Calculations on Sn2PdRh (#26) with DFT (r2SCAN) yield a bulk modulus B of 116 GPa.
Calculations on C10H8Cu2N8 (#14) with r2SCAN+rVV10 yield a H 1s electron count per atom (filled states) of 0.6 and a DOS-weighted average of E − E_VBM over occupied H 1s states of -7.29 eV.
Calculations on Hf3N4 (C2/m) with hybrid DFT (HSE06) yield a calculated band gap of 1.9 eV. In the lab, Hf3N4 (cubic (c-Hf3N4), I-43d) shows a band gap of 1.8 eV.
With r2SCAN+rVV10, we obtain for Fe2Ba4S4I5 (#87) an atomic volume of 32 Å³ per atom. Experiment gives it a volume of 32.34 Å³/atom (153 K, diffraction).